Simulation summary

Crystal; Space group; Case; Method; Remark; Result; experiment
AgAt; Fm-3m, No. 225; -; r²SCAN+rVV10; -; formation energy -0.1 eV per atom; -
PdGaAl; R-3m, No. 166; (02-21) surface; r2SCAN; -; work function 4.2 eV; -
CaTiInSi2; Cmc21, No. 36; -; r2SCAN; -; formation energy -0.4 eV per atom; -
Li6TiSi; P-4m2, No. 115; -; r2SCAN; -; volume 19 Å³ per atom; -
Ti4Fe8Sn3Sb; Pm-3m, No. 221; -; r2SCAN; -; "density 8.10 g/cm³; energy above competing phases 81 meV/atom; cohesive energy 4.40 eV/atom; states at Fermi level 0.45 per eV per atom"; -
Pt2TiGe; Pmm2; -; r2SCAN; -; volume 17 Å³ per atom; -
Al2O3; P2/m; (100) surface; r2SCAN; may be polar; surface energy 1.8 J/m²; Al2O3 (phase not stated): mean surface energy 0.905 J/m² (face)
Fe9C2; P321, No. 150; -; r2SCAN; -; "density 7.35 g/cm³; energy above competing phases 169 meV/atom; cohesive energy 5.03 eV/atom; states at Fermi level 0.75 per eV per atom"; -
Ca4AuSb3; Cc; -; r2SCAN; -; volume 29 Å³ per atom; -
PtV2Te3; P21/m, No. 11; -; r²SCAN+rVV10; -; calculated band gap 0.0 eV; -
Sr3NiPd5; P-3m1, No. 164; -; r2SCAN; -; calculated band gap 0.0 eV; -
Ti13Ga3B20; P-6m2; -; r2SCAN; -; "density 4.88 g/cm³; energy above competing phases 6 meV/atom; cohesive energy 6.38 eV/atom; states at Fermi level 0.18 per eV per atom"; -
Ca4V3O7; Immm; -; r²SCAN+U; -; bulk modulus 124 GPa; -
Zn3O2; P3m1; -; r2SCAN; -; formation energy -1.3 eV per atom; -
AlMoPO7; P21/c, No. 14; -; r²SCAN+rVV10; -; magnetic moment 0.0 μB per atom; -
Sr2HfZn; Pmma; -; r2SCAN; -; formation energy -0.1 eV per atom; -
Fe2AlB2; Pbam, No. 55; -; r2SCAN; -; "shear modulus 166 GPa; Young's modulus 407 GPa"; Fe2AlB2 (Cmmm): shear modulus 107.7 GPa (298 K, mechanical resonance), Young's modulus 264.5 GPa (298 K, mechanical resonance)
FeScSb2O6; P21/c, No. 14; -; r²SCAN+U+rVV10; -; formation energy -2.1 eV per atom; -
V3GaC2; P63/mmc, No. 194; -; PBEsol+DMFT at 600 K with a fixed double counting, paramagnetic; -; "paramagnet's gap by DMFT 0.0 eV; mass enhancement by DMFT 1.22; electronic heat capacity coefficient γ by DMFT, per formula unit 9.8 mJ/(mol K²); largest instantaneous local moment along one axis by DMFT 1.78 μB; paramagnet's largest lasting local moment along one axis by DMFT 0.16 μB"; -
Ru2AgP3; Pm; -; r²SCAN+rVV10; -; formation energy -0.5 eV per atom; -
Mg2FeCoGe2; P-4m2, No. 115; -; r2SCAN; -; "largest atomic moment 2.76 μB; magnetisation 0.00 T; size of the spin polarisation at Fermi level 0.00 %"; -
MgGeO3; C2/m, No. 12; -; HSE06; -; calculated band gap 5.5 eV; MgGeO3 (Pbca): optical gap 5.68 eV (polycrystal, 295 K, diffuse reflectance)
CoSbO4; P2/c; -; r²SCAN+U; -; volume 10 Å³ per atom; -
PNO5; P-1, No. 2; -; r²SCAN+rVV10; -; "density 2.39 g/cm³; energy above competing phases 15 meV/atom; cohesive energy 4.40 eV/atom"; -
Mg3Nb6O11; P-3m1; -; r2SCAN; -; formation energy -2.7 eV per atom; -
LiBC; F-43m, No. 216; -; r2SCAN; -; bulk modulus 216 GPa; -
ZrSnGe; C2/m, No. 12; -; PBEsol; -; volume 21 Å³ per atom; -
CsFe4S8; P1; -; r2SCAN; -; volume 28 Å³ per atom; -
FeAlSb; P3m1, No. 156; -; r²SCAN+rVV10; the magnetic order is undecided; magnetic moment 0.8 μB per atom; -
GaGe14Sb; F-43m, No. 216; (211) surface; r2SCAN; -; surface energy 1.0 J/m²; -
Ga2Ge3Bi5; P1; -; r²SCAN+rVV10; -; formation energy 0.1 eV per atom; -
β-Ca2SiO4; -; -; r2SCAN; -; "shear modulus 56 GPa; Young's modulus 145 GPa"; Ca2SiO4 (phase not stated): Young's modulus 140 GPa